At the DFT-PBEsol level, Li2TlBiO4 (I-42m) shows a lowest optical-branch frequency at the BZ center (negative for an imaginary mode) of 95.02 cm-1, a one-third of the trace of the high-frequency dielectric tensor of 7.277, a long-wavelength index of refraction (isotropic average) of 2.698 and a birefringence n∥ − n⊥ relative to the optic axis of -0.234.

At the DFT-r2SCAN level, KAsF6 (R-3) (+1.5% uniaxial strain along [0001]) shows a lattice constant a of 7.284 Å, a cell length c of 7.277 Å, a density ρ of 3.397 g cm⁻³, a mean nearest-neighbor separation of 1.879 Å, a min. F–1NN distance of 1.741 Å and a d_max from F to its first coordination shell of 1.741 Å. In the lab, unstrained KAsF6 (R-3) shows a = 7.348, c = 7.274 Å (291 K, diffraction).

According to BEEF-vdW, SnSb2Te4 (R-3m, rhombohedral) (biaxial ε∥ = +2.4%, (0001) plane) has a cell volume per atom of 35.4 Å^3/atom. As measured, unstrained SnSb2Te4 (R-3m) has a volume of 31.94 Å³/atom (diffraction).

At the MACE-MPA-0 (machine-learned potential) level, InTlCa2Br5Cl (P1, triclinic) shows a cell volume per atom of 35.4 Å^3/atom.

At the DFT (LDA) level, TiS2 (P42/mnm) (at 4 GPa) shows a mean density of states in a window of roughly ±0.2 eV centred on EF of 0.166 states/eV per atom.

According to DD-RSH-CAM, TlRb3Cl4 (I4/mmm, tetragonal) ((100)-plane biaxial strain: +3%, cell clamped out of plane) has a theoretical lowest direct bandgap of 6.714 eV.

At the DFT-PBEsol level, In2K3Cl5 (I4/mmm, tetragonal) shows a bulk modulus B of 20 GPa.

At the DFT-r2SCAN level, Pt5Ti (Cmmm, orthorhombic) shows a mean density of states in a window of roughly ±0.2 eV centred on EF of 0.780 states/eV per atom.